First-principles data

[r²SCAN] orthorhombic PtTaSi (Cmcm, orthorhombic): theoretical density = 14.66 g/cm3, avg. NN distance r_NN = 2.517 Å, cell length a = 3.781 Å, lattice constant b = 9.228 Å, unit cell dimension c = 5.246 Å, closest interatomic contact involving platinum = 2.482 Å
[GGA-PBEsol] orthorhombic GaNiPt4 (Cmmm, orthorhombic), opposite spins on successive (010) layers: theoretical density = 17.96 g/cm3, avg. NN distance r_NN = 2.615 Å
[r²SCAN] tetragonal Bi3Ba6N2 (I4/mmm, tetragonal): theoretical density = 5.914 g/cm3, avg. NN distance r_NN = 2.911 Å, cell length a = 5.380 Å, unit cell dimension c = 28.69 Å, mean distance between the nitrogen site and the 5 closest atoms = 2.714 Å
[r²SCAN] tetragonal LaAl2Si2 (P4/mmm, tetragonal): theoretical density = 4.289 g/cm3, avg. NN distance r_NN = 2.623 Å, cell length a = 4.252 Å, unit cell dimension c = 5.334 Å, mean distance between the aluminum site and the 8 closest atoms = 2.802 Å
[GGA-PBEsol] monoclinic Sn2InCu6 (C2/m, monoclinic): theoretical density = 8.467 g/cm3, avg. NN distance r_NN = 2.529 Å, cell length a = 8.310 Å, lattice constant b = 4.165 Å, unit cell dimension c = 8.917 Å, cell angle beta (conventional cell) = 111.2 degrees
[GGA-PBEsol] tetragonal tungsten trisulfide (P-421m, tetragonal): theoretical density = 4.659 g/cm3, avg. NN distance r_NN = 2.236 Å, cell length a = 9.206 Å, unit cell dimension c = 4.710 Å, average distance from the S site to its first coordination shell = 2.299 Å
[r²SCAN] tetragonal Al5Cu2Ni2Ir (P4mm, tetragonal): theoretical density = 7.567 g/cm3, avg. NN distance r_NN = 2.515 Å, cell length a = 2.941 Å, unit cell dimension c = 14.50 Å, mean distance between the iridium site and the 8 closest atoms = 2.582 Å
[r²SCAN] rhombohedral C3Ge3Si2 (R3m, rhombohedral): theoretical density = 4.374 g/cm3, avg. NN distance r_NN = 1.986 Å, cell length a = 3.481 Å, unit cell dimension c = 33.66 Å, mean distance between the carbon site and the 4 closest atoms = 2.027 Å
[HSE] tetragonal Ca2Pb2Sb2Se (I4/mmm, tetragonal): theoretical density = 5.708 g/cm3, avg. NN distance r_NN = 2.870 Å, cell length a = 5.293 Å, unit cell dimension c = 16.97 Å, average distance from the Pb site to its first coordination shell = 3.038 Å
[r²SCAN] orthorhombic LaCa3S4 (Cmmm, orthorhombic): theoretical density = 3.385 g/cm3, avg. NN distance r_NN = 2.856 Å, cell length a = 8.150 Å, lattice constant b = 11.51 Å, unit cell dimension c = 4.052 Å, mean distance between the sulfur site and the 6 closest atoms = 2.875 Å
[r²SCAN] As3Se3O (P63/m): theoretical density = 5.082 g/cm3, avg. NN distance r_NN = 2.160 Å, cell length a = 7.989 Å, unit cell dimension c = 5.647 Å, average distance from the As site to its first coordination shell = 1.961 Å
[GGA-PBEsol] HfFeIr2Co2Al2 (P-4m2): theoretical density = 12.20 g/cm3, avg. NN distance r_NN = 2.559 Å, cell length a = 4.227 Å, unit cell dimension c = 6.022 Å, mean distance between the iron site and the 8 closest atoms = 2.541 Å
[HSE] Pb4SnS5 (R-3m): theoretical density = 7.043 g/cm3, avg. NN distance r_NN = 2.960 Å, cell length a = 4.194 Å, unit cell dimension c = 51.43 Å, mean distance between the tin site and the 6 closest atoms = 2.922 Å
[r²SCAN] monoclinic Ru3CuW (Cm, monoclinic): theoretical density = 13.31 g/cm3, avg. NN distance r_NN = 2.615 Å, cell length a = 8.399 Å, lattice constant b = 3.794 Å, unit cell dimension c = 5.988 Å, cell angle beta (conventional cell) = 134.0 degrees
[r²SCAN] trigonal Hg2SnSTe2 (P-3m1, trigonal): theoretical density = 8.349 g/cm3, avg. NN distance r_NN = 2.942 Å, cell length a = 4.239 Å, unit cell dimension c = 10.32 Å, mean distance between the mercury site and the 6 closest atoms = 2.969 Å
[r²SCAN] Zr2Pt3 (I4/mmm): theoretical density = 14.16 g/cm3, avg. NN distance r_NN = 2.789 Å, cell length a = 3.495 Å, unit cell dimension c = 14.74 Å, mean distance between the zirconium site and the 12 closest atoms = 3.004 Å
[r²SCAN] cubic AlPtCoNb (F-43m, cubic): theoretical density = 10.48 g/cm3, avg. NN distance r_NN = 2.679 Å, cell length a = 6.188 Å, mean distance between the niobium site and the 8 closest atoms = 2.679 Å
[r²SCAN] triclinic Ba4TeSI2 (P-1, triclinic): theoretical density = 4.974 g/cm3, avg. NN distance r_NN = 3.316 Å, cell length a = 9.598 Å, lattice constant b = 9.635 Å, unit cell dimension c = 9.731 Å
[r2SCAN+D3(BJ)] monoclinic Sc2STe2 (Cm, monoclinic): theoretical density = 4.679 g/cm3, avg. NN distance r_NN = 2.710 Å, cell length a = 14.53 Å, lattice constant b = 3.739 Å, unit cell dimension c = 10.02 Å, cell angle beta (conventional cell) = 100.5 degrees
[r²SCAN] thortveitite-type manganese(II) pyrophosphate: theoretical density = 3.750 g/cm3, avg. NN distance r_NN = 1.636 Å, cell length a = 6.621 Å, lattice constant b = 8.568 Å, unit cell dimension c = 4.541 Å, cell angle beta (conventional cell) = 102.7 degrees [lab value: density = 3.71 g/cm³ (monoclinic, 298 K), a = 6.62, b = 8.578, c = 4.538 Å (powder, 296 K, X-ray diffraction, on the paper's own axes)]
[r²SCAN] rhombohedral Al3Cu3Ag (R3m, rhombohedral): theoretical density = 6.391 g/cm3, avg. NN distance r_NN = 2.604 Å, cell length a = 2.782 Å, unit cell dimension c = 44.14 Å, mean distance between the silver site and the 12 closest atoms = 2.766 Å
[HSE] Li3BiO4 (I-43m): theoretical density = 5.994 g/cm3, avg. NN distance r_NN = 2.003 Å, cell length a = 8.668 Å, mean distance between the bismuth site and the 3 closest atoms = 2.005 Å
[HSE] tetragonal HfZnO3 (I4/mcm, tetragonal): theoretical density = 8.040 g/cm3, avg. NN distance r_NN = 2.082 Å, cell length a = 5.549 Å, unit cell dimension c = 7.831 Å, mean distance between the zinc site and the 8 closest atoms = 2.549 Å
[HSE] AgZnCdTlS4 (Aem2): theoretical density = 5.330 g/cm3, avg. NN distance r_NN = 2.452 Å, cell length a = 8.211 Å, lattice constant b = 8.165 Å, unit cell dimension c = 11.49 Å